DFT results

1. orthorhombic AtF3 [Cmcm]: DD-r²SCANH calculated minimum direct band gap 4.266 eV
2. tetragonal Li6S2Se [I4/mmm], under biaxial strain of +0.75% in the (001) plane: DFT-HSE06 calculated minimum direct band gap 4.402 eV
3. trigonal B2NP [P3m1], P = 8 GPa: DFT-HSE06 calculated minimum direct band gap 1.962 eV
4. tetragonal Ba4Ge3HfO12 [P4/mmm]: GW (G0W0 from HSE06) calculated minimum direct band gap 3.942 eV
5. BiSCl [P21/m]: HSE06+D3 calculated minimum direct band gap 2.691 eV; vs expt.: BiSCl (Pnma): band gap 1.89 eV (experimental value quoted from Springer Materials)
6. BeCd2Te3 [P3m1], on the lattice of BeZn2Te3: DFT-HSE06 calculated minimum direct band gap 2.549 eV
7. rhombohedral CsI6LaNa2 [R3]: DFT-HSE06 calculated minimum direct band gap 4.506 eV
8. CuAlSTe [I212121]: DFT-HSE06 calculated minimum direct band gap 1.774 eV
9. monoclinic CdTe3Zn2 [Cc]: DFT-PBEsol calculated minimum direct band gap 0.991 eV
10. rhombohedral Cd6S7Zn [R3m]: DFT-HSE06 calculated minimum direct band gap 2.242 eV
11. monoclinic Hf3O8Sr2 [C2/m], P = 1.5 GPa: evGW@r²SCAN calculated minimum direct band gap 7.311 eV
12. rhombohedral Al4C3, under biaxial strain of -2% in the (10-10) plane: SCAN calculated minimum direct band gap 2.205 eV
13. tetragonal F4La2Se2Sr [I4/mmm]: DFT-PBEsol calculated minimum direct band gap 1.296 eV
14. hexagonal La2O3: DSH calculated minimum direct band gap 6.623 eV; vs expt.: La2O3 (C-form, Ia-3): optical gap 5.6 eV (film, onset of strong absorption, UV absorption edge)
15. Al2TeSe4 [I4/m]: SOGGA (remark: doubtful: the k-points may have missed a band edge, or a crossing of bands) calculated minimum direct band gap 1.803 eV
16. rhombohedral O3Te [R-3c]: DFT-HSE06 calculated minimum direct band gap 3.004 eV
17. rhombohedral Mg2O6SbY [R3]: DFT-r2SCAN calculated minimum direct band gap 4.481 eV
18. monoclinic Ga3P3S3Tl2 [Pm]: PBEsol+D3 calculated minimum direct band gap 0.590 eV
19. hexagonal PtS2 [P63mc]: rMGGAC calculated minimum direct band gap 1.616 eV
20. orthorhombic BeHg3S2Se2 [Fmm2], under biaxial strain of -2% in the (001) plane: r²SCANh calculated minimum direct band gap 1.029 eV, energy relative to the unstrained structure 3.922 meV per atom, direction-averaged in-plane stress σip (positive for tension) -1.339 GPa
21. CaIrO3-type MgO3Si, +1.12% shear deformation between [010] and [100]: DFT-PBEsol calculated minimum direct band gap 4.951 eV; vs expt.: unstrained MgO3Si (enstatite, Pbca): band gap 8.8 eV (300 K, normal-incidence specular reflectance)
22. rhombohedral H6OsTh [R-3m]: DFT-HSE06 calculated minimum direct band gap 3.689 eV, directional harmonic mean hole mass ⟨1/mh*⟩⁻¹ 2.442 m_e, Hill shear modulus 65.75 GPa, modulus of elasticity (Hill average) 164.8 GPa, elastic modulus C11 236.5 GPa, elastic modulus C12 65.25 GPa
23. trigonal CaCl6RbSb [P312]: DFT (LDA) (remark: doubtful: it relaxed to a cell whose proportions differ from the given one's by over 8%) calculated minimum direct band gap 3.219 eV
24. rhombohedral CdLi2P2Zn [R3m]: M06-SX calculated minimum direct band gap 1.865 eV